Formula & Symmetry & Method & Bulk modulus B [GPa] & experiment \\
\hline
silicon(IV) oxide & I41/amd & r²SCAN & 252 & SiO2 (rutile type, P42/mnm): bulk modulus 306 GPa (single crystal, Brillouin scattering) \\
Na2MgF4 & I4/mmm & r2SCAN+rVV10 & 64 & - \\
Fe4Re & Fmmm & r²SCAN & 204 & - \\
HNaO4SiZn & P212121 & r²SCAN & 73 & - \\
Sr15Ti6Tc4O35 & Immm & r²SCAN & 155 & - \\
zinc tin nitride & Pmc21 & r2SCAN+rVV10 & 157 & - \\
Ni3Mo8N12 & C2/m & r²SCAN & 280 & - \\
Ag2AsCuS4 & I-42m & r²SCAN & 65 & - \\